Calculations on Ag6Mg2Ni3O8 in P2/m with r²SCAN yield a volume of 12.1 Å³/atom. Calculations on La2NiAs2 in P6_3/mmc with r²SCAN yield a volume of 24.1 Å³/atom. Calculations on RbRu2O5Cl in Cm with r²SCAN+rVV10 yield a volume of 17.0 Å³/atom. Calculations on Ti4VS5 in P-6m2 with r²SCAN yield a volume of 14.8 Å³/atom. With GGA-PBE, we obtain for LaHf2TaN5 in Cmcm a volume of 12.9 Å³/atom. With r²SCAN, we obtain for KBr2Cl in P2_13 a volume of 32.9 Å³/atom. Calculations on CoTeO4 in P2_1/c with r²SCAN+U+rVV10 yield a volume of 11.1 Å³/atom. Calculations on BeF2 in P-4m2 with GGA-PBE yield a volume of 18.7 Å³/atom. Experimentally, BeF2 (P6222) has a volume of 12.43 Å³/atom (diffraction). Calculations on Cs2MoO4 in P63mc with GGA-PBE yield a volume of 26.9 Å³/atom. In experiments on Cs2MoO4 (Pnma), the volume is 23.15 Å³/atom (diffraction). With r²SCAN, we obtain for BaPdGe in P2_13 a volume of 26.3 Å³/atom. With r²SCAN, we obtain for Sr2Rh in Pnma a volume of 30.1 Å³/atom. With r²SCAN, we obtain for Cs2NbSbO6 in C2/m a volume of 17.8 Å³/atom. Calculations on ScF3 in P63/mmc (no spin) with r²SCAN+rVV10 yield a volume of 15.2 Å³/atom. As measured, ScF3 (Pm-3m) has a volume of 16.15 Å³/atom (300 K, diffraction). With r²SCAN, we obtain for La2UO6 in C2/m a volume of 14.2 Å³/atom. Calculations on YMn6AlSi5 in P4mm with r²SCAN yield a volume of 13.7 Å³/atom. Calculations on CsLaTa2O7 in P4/mmm with r²SCANh yield a volume of 15.7 Å³/atom. Calculations on Ca3Pb4Hg3S10 in Pm with r²SCAN yield a volume of 24.9 Å³/atom. With r²SCAN, we obtain for Ba2Au in Fm-3m a volume of 41.6 Å³/atom. Calculations on MnTcO3 in R3c with r²SCAN+U+rVV10 yield a volume of 11.0 Å³/atom. With HSE, we obtain for CsCoFeO4 in I-4 a volume of 19.9 Å³/atom. Calculations on Ce2Sb in I4/mmm with r²SCAN yield a volume of 30.9 Å³/atom. When it is measured, the volume is 30.65 Å³/atom (293 K, diffraction). Calculations on KMnHO in Cc with r²SCAN+rVV10 yield a volume of 15.2 Å³/atom. With r²SCAN, we obtain for InNbO4 in P2/c a volume of 12.1 Å³/atom. As measured, InNbO4 (P2/c) has a volume of 11.96 Å³/atom (diffraction). With r²SCAN+U, we obtain for NaWF6 in Immm a volume of 18.1 Å³/atom. Calculations on trirutile Cr2WO6 with r²SCAN yield a volume of 10.3 Å³/atom. When Cr2WO6 (P42/mnm) is measured, the volume is 10.35 Å³/atom (diffraction). Calculations on Sc2W3C5 in P6_3/mmc with GGA-PBE yield a volume of 11.0 Å³/atom. With GGA-PBEsol, we obtain for Rb2ZnCrF6 in P4/mmm a volume of 14.2 Å³/atom. Calculations on Na2CuBe3P3 in P-6m2 with r²SCAN+rVV10 yield a volume of 16.6 Å³/atom. Calculations on UTa4N5 in R-3m with r²SCAN yield a volume of 11.2 Å³/atom. With r²SCAN+rVV10, we obtain for CoMnS2 in R3m a volume of 19.2 Å³/atom. With r²SCAN, we obtain for Ti3Rh2IrAs3 in P3m1 a volume of 16.9 Å³/atom. Calculations on Li2AuSn2 in I41/amd with r²SCAN yield a volume of 20.7 Å³/atom.